Calculated properties

When WTaS3Se [Pm] is calculated with PBE+D3(BJ), the average Ta-site bond length (6 nearest neighbors) is 2.482 angstrom.
When Nb₂CN [Imma, no. 74] is calculated with PET-OMAD-S (machine-learned potential), the E_f is -0.9 eV/atom.
We ran LDA on Co5Pd3Si2Ge2 [Pmm2] (at 4.5 GPa) and found that its computed band gap is 0.0 eV.
When Al₂PAs [P3m1, no. 156] (+1.2% shear strain between [0001] and [1-100]) is calculated with HSE06, the computed smallest direct gap is 2.684 eV.
When InBC [P63/mmc] is calculated with PET-OMAD-S (machine-learned potential), the lowest q = 0 optical phonon frequency ν_opt (minus sign if imaginary) is -116.4 1/cm.
When CoNi₂Sn₆ [Immm, no. 71] is calculated with LDA (remark: doubtful: it includes the strain energy of another functional's geometry), the E_f is -0.2 eV/atom.
When InAlN2 [P3m1] (+0.75% uniaxial strain along [1-100]) is calculated with GLLB-SC, the reciprocal of the direction-averaged inverse hole effective mass is 0.592 m_0.
We ran mBJ on YNbO4 [P21/c] and found that its computed band gap is 2.9 eV. Measurements on YNbO4 (C2/c) find a band gap of 4.1 eV.
When PbZnSnS4 [R3m] is calculated with LDA, the E_f is -0.5 eV/atom.
We ran PBEsol on Ge₃Si₅ [Cm, no. 8] (-1.5% uniaxial strain along [100]) and found that its maximum distance from Si to its first-shell neighbors is 2.382 angstrom and its average lateral strain is 0.281 %.
When Ti5MnSb2 [I4/mcm] is calculated with PBE, the volume per atom is 18 A^3/atom.
We ran LDA on CdZnS2 [Cm] (-0.5% uniaxial strain along [001]) and found that its reciprocal of the direction-averaged inverse hole effective mass is 0.332 m_0, its strain energy Es is 0.121 meV per atom and its σ (uniaxial, tension positive) is -0.362 GPa.
We ran PBEsol on Sn₂GeSiO₈ [P2/m, no. 10] (-1% biaxial strain in the (001) plane) and found that its ε(0) is 13.
When LuYAl₂O₆ [Imm2, no. 44] (on the lattice of LaYAl2O6) is calculated with PBE, the lowest q = 0 optical phonon frequency ν_opt (minus sign if imaginary) is 43.36 1/cm.
When hcp Pd is calculated with PBE (remark: without LO-TO splitting), the top zone-centre optical mode is 205 1/cm.
When SnPt₃SSe₇ [P3m1, no. 156] is calculated with r²SCAN+D3(BJ)-ATM, the computed band gap is 0.0 eV.
When Li₄ZnCd₃As₄ [P4̄3m, no. 215] (at 4 GPa) is calculated with MACE-MPA-0 (machine-learned potential), the volume per atom is 19 A^3/atom.
When Pb₃ZrPtS₇ [I4mm, no. 107] is calculated with PBE, the DOS near EF (about ±0.4 eV) is 0.300 states/eV per atom.
When HfMoN₂ [P6̄m2, no. 187] is calculated with r2SCAN, the crystallographic density Dx is 9.996 g/cm^3, the mean nearest-neighbor separation is 2.088 angstrom, the a-axis length is 3.616 angstrom, the unit-cell parameter c is 4.436 angstrom and the average Hf-site bond length (5 nearest neighbors) is 2.140 angstrom.
We ran PET-OMat-S+D3(BJ) (machine-learned potential) on Cd₄Se₃Te [P3m1, no. 156] (+1.5% uniaxial strain along [0001]) (remark: without LO-TO splitting) and found that its top zone-centre optical mode is 192 1/cm.
We ran PBEsol+SOC on β-CsCl (+1% biaxial strain in the (001) plane) and found that its volume per atom is 42 A^3/atom. When unstrained CsCl (Fm-3m) is measured, the volume is 43.24 Å³/atom (diffraction).
When FeCoNi₂ [R3̄m, no. 166] (-0.5% biaxial strain in the (0001) plane) is calculated with EAM (force field), the strain energy Es is 0.622 meV per atom and the direction-averaged in-plane stress σip (positive for tension) is -1.820 GPa.
When Rb₃Sr [Pm3̄m, no. 221] is calculated with MACE-MPA-0 (machine-learned potential), the compression modulus is 3 GPa.
When ScGe₂SbS₅ [P3m1, no. 156] is calculated with HSEsol, the computed smallest direct gap is 1.084 eV.
We ran MACE-MPA-0 (machine-learned potential) on ZrGeO₄ [Pmc2₁, no. 26] (remark: without LO-TO splitting) and found that its top zone-centre optical mode is 674 1/cm. In experiments on ZrGeO4 (I41/a), the highest zone-centre phonon is 802 cm⁻¹ (powder, Raman spectroscopy).
We ran PET-OMat-S (machine-learned potential) on TiTaO₄ [Pnc2, no. 30] and found that its compression modulus is 202 GPa.
When Mn₃Cu₃ZnAl₅ [P4mm, no. 99] (+1.6% uniaxial strain along [100]) is calculated with PBEsol, the DOS near EF (about ±0.4 eV) is 0.466 states/eV per atom, the spin polarisation near the Fermi level is -23.93 %, the highest spin moment of any atom is 2.285 μB, the strain energy Es is 1.423 meV per atom and the σ (uniaxial, tension positive) is 2.134 GPa.
We ran r2SCAN on HfNbCN [R3m, no. 160] and found that its volume per atom is 12 A^3/atom.
When rocksalt TiN [Fm3̄m, no. 225] (at 3 GPa) is calculated with LDA (remark: without LO-TO splitting), the top zone-centre optical mode is 564 1/cm.
We ran r2SCAN on Cs2Tl2Br3Cl3 [Fmm2] (+1.6% uniaxial strain along [010], other dimensions held) and found that its mean nearest-neighbor separation is 2.964 angstrom, its shortest center-to-vertex distance in the Cl coordination polyhedron is 2.613 angstrom and its maximum distance from Cl to its first-shell neighbors is 2.984 angstrom.
We ran GW (G0W0 from PBE) on cubic CaF₂ (+2.25% shear strain between [001] and [110]) and found that its computed band gap is 10.6 eV. As measured, unstrained CaF2 (Fm-3m) has a band gap of 12.1 eV.
We ran SevenNet-0 (machine-learned potential) on MnFePd3Ni3 [P-4m2] and found that its elastic tensor component C11 is -210.8 GPa, its elastic tensor component C12 is 510.4 GPa, its elastic tensor component C13 is 103.0 GPa, its elastic tensor component C33 is 139.7 GPa and its elastic tensor component C44 is 54.77 GPa.